According to r2SCAN+rVV10, the ligand transfer F* + SiCl4 → Cl* + SiFCl3, which hands Cl to a top Hf atom (originally bonded to 5 F and 3 O) on fluorinated (-111) facet of m-HfO2 carrying 18.3 F per square nanometre (in-plane supercell area: 1.31 nm2) (remark: the starting site has a lower form; the surface is metastable, as it has a lower form) has a Bader charge of the reacting Hf atom at the transition state of 2.81 e, a Bader charge of the reacting F atom at the transition state of -0.84 e, a Bader charge of the reacting Si atom at the transition state of 3.04 e and a Bader charge of the reacting Cl atom at the transition state of -0.65 e. According to optB88-vdW//PBE0-D3(BJ), the gas-phase reaction AlH2(EtCp) → AlH2 + EtCp (remark: not checked against measurements) has a reaction enthalpy at 298 K of 305.2 kJ/mol. According to transition-state theory on r2SCAN+rVV10, the reaction Si-O + H2O → Si-OH + H-O of one molecule with one Si-O bond in non-crystalline SiO2 of normal mass density from a bond-switching simulation (one bond selected for low ETS, r = 1.63 Å, CN(attacked Si) = 4 O, CN(leaving O) = 2 Si, θ(Si–O–Si) = 130°) (remark: not checked against measurements; the glass is a bond-switching model; may be several orders of magnitude too high; no tunnelling or back reaction) has a log10 of the rate constant in s⁻¹ (once the molecule is beside the bond, 25 °C) of 3.7 and a log10 of the rate per bond in s⁻¹ (in equilibrium with the gas at 1 bar, 25 °C) of -0.7. According to B3LYP-D4/C-PCM, the second intermediate in the aqueous cleavage of the Si-N bond of Si(NH2)3-NHCH3 (a cluster model of SiCN) by F⁻ (3 further explicit waters, etchant at 1 mol/L, associative path; at this point: adduct) has a Si-N distance (bond to the leaving group) of 2.014 Å, a Si-F distance (new bond) of 1.735 Å and an angle between the new bond and the bond to the leaving group of 179 degrees. According to r2SCAN on r2SCAN+rVV10 geometries, a surface Ru atom (bonded to 9 Ru, and to 2 C of the adsorbate; 0.1 Å above the adsorbate-free surface's top heavy atom; one of 2 alike) beside reacted thiophene (rearranged) on bare Ru(0001) (coverage 0.99 per nm²) (remark: other products may be lower) has a Bader charge of Ru (ground state) of 0.09 e, a Bader charge of Ru (with the core hole, counting its charge) of -0.21 e and a range of the initial-state Ru 3d5/2 shifts over the like atoms (highest less lowest) of 0.18 eV. According to PBEsol ΔSCF on r2SCAN geometries, S on N's site in beta-Si3N4 in P63/m (charge -3, on the N site with 3 Si at 1.73 to 1.74 Å, atom: S with 2 Si at 2.20 to 2.27 Å and 4 N at 2.64 to 2.81 Å, part of the defect) (remark: such values missed their lab check, which had only other elements) has a core-level S 2p binding-energy shift (relative to S on N's site at charge +1) of -4.65 eV. At the LAK on r2SCAN geometries level, an In atom (neighbours O at 2.07, 2.10, 2.14, 2.22 and 2.24 Å; nearest metal Zn at 3.17 Å; 4.54 Å from the defect) at an O vacancy (charge +1; the missing O was bonded to 2 In and 1 Ga; nearest metals Ga at 1.8 Å, In at 2.3 Å, In at 2.6 Å, Zn at 2.7 Å and Ga at 3.1 Å) in low-density amorphous InGaZnO4 (4.75 g/cm³) (remark: a learned potential made the glass; this form is never the stable one in HSE06) shows a net s spin on the atom (in its PAW sphere) of 0.002 electrons, a net p spin on the atom (in its PAW sphere) of 0.001 electrons and a net d spin on the atom (in its PAW sphere) of 0.000 electrons. At the transition-state theory on r2SCAN+rVV10 level, WCl5 adsorbed on a full inhibitor layer of (dimethylamino)trimethylsilane (bound by SiMe3(NMe2) + H* → SiC3H9* + C2H7N; 2.7 per nm²), less one molecule per cell, on amorphous Al2O3 surface with an OH density of 7.2 nm⁻² (in-plane cell area 1.11 nm², pressure of the gas 10 Pa) (remark: not checked against measurements; one patch of a glass that a learned potential made; the slab has a lower form; with estimated vibrations) shows a log10 of the equilibrium fractional coverage by the intact molecule, ignoring reactions (400 °C) of -3.4. At the HSE06 ΔSCF on r2SCAN geometries level, an O atom (neighbours Ga at 1.96 Å (which has 4 O), Zn at 2.01 Å (4 O), In at 2.05 Å (4 O); 1.81 Å from the defect) at an O vacancy (charge +2; the missing O was bonded to 3 In and 1 Ga; nearest metals Ga at 1.6 Å, In at 2.1 Å, In at 2.5 Å, In at 2.8 Å and In at 3.3 Å) in amorphous In-Ga-Zn oxide (In:Ga:Zn = 4:1:1) (remark: not checked against measurements; a learned potential made the glass; without the cell's charged background, about 0.2 eV higher per unit of positive charge) shows a core-level O 1s binding-energy shift (relative to its element's mean in the defect-free film) of 0.33 eV. At the r2SCAN-D4//ωB97X-D3(BJ) level, gaseous Mo(allyl)3 (name: tris(allyl)molybdenum) (remark: not checked against measurements; a ground state's spin is unsure) shows an adiabatic ionization energy of 6.33 eV. At the r2SCAN+rVV10 level, Ti-substituted Pca2₁ ZrO2, 6.25% of cation sites (one Zr30Ti2O64 quasi-random supercell as a single-domain (001) film, equibiaxial strain of 0%, Voigt axes set with 1 on the long axis and 3 on the polarization vector counted from the fluorite structure) (remark: not checked against measurements) shows a piezoelectric constant d33,f of a clamped film (along its normal) of -6.11 pm/V. In the lab, BaSi2Zn2 (I4/mmm) shows a = 4.5, c = 10.2 Å. At the r²SCAN level, BaSi2Zn2 in I4/mmm shows a lattice constant a of 4.494 Å and a lattice constant c of 10.117 Å. At the HSE06 (partly with r2SCAN force constants) + T-matrix and Boltzmann transport level, a Mn-on-Ga substitution in hexagonal GaN (defect conc. 1E20/cm3, q = -1, 5 unpaired e⁻, excl. free-carrier scattering) (remark: the same calculation in r2SCAN missed its lab check on dopants that give free carriers; the defect's scattering is probably a little low; leaves out scattering by the defect's spin or reorientation) shows a mean phonon-defect scattering rate (1 THz) of 0.037 ns⁻¹, a mean phonon-defect scattering rate (1.5 THz) of 0.18 ns⁻¹, a mean phonon-defect scattering rate (2 THz) of 0.57 ns⁻¹, a mean phonon-defect scattering rate (3 THz) of 3.1 ns⁻¹, a mean phonon-defect scattering rate (4 THz) of 17 ns⁻¹ and a mean phonon-defect scattering rate (6 THz) of 22 ns⁻¹. At the harmonic transition-state theory on rev-vdW-DF2 level, CH3NH2* dissociation to CH2NH2* and H* on the Mo/N termination of β-Mo2N(001) (remark: this method missed its lab check on barriers; the program warned about an electronic state) shows a log10 of the backward rate constant in s⁻¹ (300 °C, per site at unit coverages) of 4.1. At the r2SCAN + Landauer transport level, the Σ5 (310)[001] symmetrical tilt grain boundary of CsCl-type RuAl with interstitial fluorine (solute coverage of 1.18 nm⁻²) (remark: this method missed its lab check on pure metals' clean boundaries; may not be converged) shows a specific resistance added to the clean boundary's of 0.030 fΩ m², a specific resistance of 2.42 fΩ m², a mean electron reflection probability of 76.0 % and a Landauer conductance per area of 0.3138 ×10¹⁵ S/m². At the r2SCAN-D4//ωB97X-D3(BJ) level, the gas-phase dissociative electron attachment e⁻ + Ge(O)H2 → Ge(O)H + H⁻ (remark: not checked against measurements) shows a thermochemical threshold energy at 0 K of 2.07 eV.